Calculations on CuPd₆Ba₂Ge in C2/m with r2SCAN meta-GGA yield an ω_p of 3.26 eV, a square root of the mean-square Fermi velocity of 5.23 ×10⁵ m/s, a bulk resistivity × electron mean free path of 24.9 ×10⁻¹⁶ Ω m², a smallest intraband plasma frequency of 2.88 eV, a largest intraband plasma frequency of 3.64 eV and a ρ_0λ along the best axis of 19.9 ×10⁻¹⁶ Ω m².

Calculations on RaGd2PtO5 in P4/mbm with r2SCAN meta-GGA yield an E above hull of 0.0 meV/atom, an E_coh of 6.12 eV per atom, a density of 10.25 g cm⁻³ and a formation energy with SOC of -2.854 eV per atom.

With HSE06 hybrid DFT, we obtain for InF in Pbcm a calculated smallest direct gap of 1.31 eV and a calculated fundamental gap including spin–orbit effects of 0.89 eV.

With r2SCAN meta-GGA, we obtain for Pu₃ZnBa₄O₁₂ in P-1 a d_NN(Pu–O) of 2.05 Å, a d_NN(Zn–O) of 2.07 Å and a d_NN(Ba–O) of 2.78 Å.

With r2SCAN meta-GGA, we obtain for Al₃Ir₂Ti in Pmc2₁ a spectral reflectance R(λ) at 450 nm of 48 %, a spectral reflectance R(λ) at 550 nm of 47 %, a spectral reflectance R(λ) at 633 nm of 49 % and a spectral reflectance R(λ) at 650 nm of 49 %.

With r2SCAN + spin-orbit coupling, we obtain for double perovskite UZnBa₂O₆ a valence-band spin splitting Δ_v of 0.00 meV, a valence-band spin-splitting constant of 0.00 eV Å, an energy separation of the spin-split conduction bands of 0.00 meV and a spin-splitting parameter α of the conduction band of 0.00 eV Å.

With r2SCAN+rVV10, we obtain for LaPbTlBr₆ in P-31c a thallium electric field gradient (V_zz) of 2.76 ×10²¹ V/m², a (V_xx − V_yy)/V_zz at the Tl site of 0.00, a lead electric field gradient (V_zz) of 2.07 ×10²¹ V/m², a (V_xx − V_yy)/V_zz at the Pb site of 0.00, a lanthanum electric field gradient (V_zz) of 1.33 ×10²¹ V/m² and a (V_xx − V_yy)/V_zz at the La site of 0.00.

Calculations on CrNa₂H₅ in Pnma with r2SCAN meta-GGA yield a maximum sphere-projected spin moment of 2.07 Bohr magnetons and an energy by which the best altermagnetic configuration is favored over the best non-altermagnetic one of -54 meV per magnetic atom.

Calculations on SrCa in P4/nmm with r2SCAN meta-GGA yield a worst-axis resistivity scaling figure of merit ρ_0 × λ of 23.8 ×10⁻¹⁶ Ω m² and a charge-current spin polarization P_j of 7 %.

With r2SCAN meta-GGA, we obtain for ZnRhY₂ in Amm2 an imaginary dielectric function ε_2 (interband only) at 3 eV of 12 and an imaginary dielectric function ε_2 (interband only) at 5 eV of 4.7.

When In (I4/mmm) is measured, the plasma energy is 10.9 eV (unrestricted Drude plus two-Lorentz fit). Calculations on bcc In with r2SCAN meta-GGA yield a bare conduction-electron plasma energy E_p of 10.74 eV, a lowest volume plasmon energy E_p of 10.95 eV, a plasmonic quality factor −ε_1/ε_2 at 633 nm of 3.6, an absorptance averaged over the solar spectrum in the opaque limit of 9 %, a T_lum (film thickness 10 nm) of 15 % and an absorptive part ε_2 of the interband dielectric function averaged from 800 to 2500 nm of 41.

Calculations on Cu₂Y₅Te₂ in Cmce with r2SCAN+rVV10 yield an electron occupation of the 4d subshell per yttrium atom of 2.2, a band center ε_4d − E_F of occupied Y states of -1.94 eV, an electron occupation of the 3d subshell per copper atom of 9.6, a band center ε_3d − E_F of occupied Cu states of -3.21 eV, an electron occupation of the 5s subshell per tellurium atom of 1.6 and a band center ε_5s − E_F of occupied Te states of -12.41 eV.

With r2SCAN meta-GGA, we obtain for Zn₂CuLa₈ in C2/m an electronic DOS at the Fermi energy of 0.94 per eV per atom.

Calculations on HoTl₂RbBr₆ in R3 with HSE06 hybrid DFT (remark: 4f levels left out) yield a calculated smallest direct gap of 4.98 eV.

Calculations on GaInZnSe₂S₂ in P1 with r2SCAN meta-GGA yield an electron effective mass m_n* (density of states) of 0.20 m_0, an effective density of states in the conduction band at room temperature of 2.3e+18 cm^-3, a ΔE to next CB of 1.42 eV, an effective mass of holes of 0.90 m_0, a hole DOS effective mass of 2.4 m_0 and a valence band effective density of states N_v at room temperature of 9.6e+19 cm^-3.

With r2SCAN+rVV10, we obtain for C₁₀H₉F₃N₂O in P2₁ an electron occupation of the 2p subshell per nitrogen atom of 3.5, a mean energy of the filled nitrogen 2p states measured from the valence band edge of -4.87 eV, an electron occupation of the 2p subshell per fluorine atom of 5.1 and a mean energy of the filled fluorine 2p states measured from the valence band edge of -6.65 eV.

With r2SCAN meta-GGA, we obtain for Sc6SbAs2S3 in C2/m an electron occupation of the 3d subshell per scandium atom of 1.9, a band center ε_3d − E_F of occupied Sc states of -3.27 eV, an electron occupation of the 5s subshell per antimony atom of 1.5, a band center ε_5s − E_F of occupied Sb states of -10.04 eV, an electron occupation of the 5p subshell per antimony atom of 4.0 and a band center ε_5p − E_F of occupied Sb states of -2.97 eV.

With r2SCAN+rVV10, we obtain for ErPuI6 in R-3 a d_NN(Er–I) of 2.99 Å and a d_NN(Pu–I) of 3.10 Å.

With r2SCAN+rVV10, we obtain for NbBaKSe₄ in P2₁/m a mean atomic volume of 32.5 Å³/atom.

Calculations on PdHfSb in Pnma with r2SCAN meta-GGA yield a spectral reflectance R(λ) at 450 nm of 44 %, a spectral reflectance R(λ) at 550 nm of 47 %, a spectral reflectance R(λ) at 633 nm of 48 % and a spectral reflectance R(λ) at 650 nm of 49 %.

Calculations on NiLa₂SiN in P2₁/m with r2SCAN meta-GGA yield a d_NN(Ni–N) of 1.89 Å, a d_NN(Ni–Si) of 2.32 Å and a d_NN(La–N) of 2.41 Å.

Calculations on TiO₅Se in C2/c with r2SCAN meta-GGA yield an effective electron mass at 3° to the a* axis of 1.9 m_0, a m_e* at 3° from c of 16 m_0 and an effective electron mass in the b direction of 45 m_0.

Calculations on AgCuBaSb₂ in I-4m2 with r2SCAN+rVV10 yield a d_NN(Ag–Sb) of 2.74 Å, a d_NN(Cu–Sb) of 2.74 Å and a d_NN(Ba–Sb) of 3.66 Å.

With r2SCAN+rVV10, we obtain for Zn(O2)F2 in P2/c a band gap pressure coefficient of -27.7 meV/GPa, a calculated dE_g/d ln V of 0.56 eV, a calculated direct band gap deformation potential ∂E_g,dir/∂ln V of 0.51 eV, a log-log slope of magnetic moment versus volume of 0.01 and a modulus of hydrostatic compression of 20.0 GPa.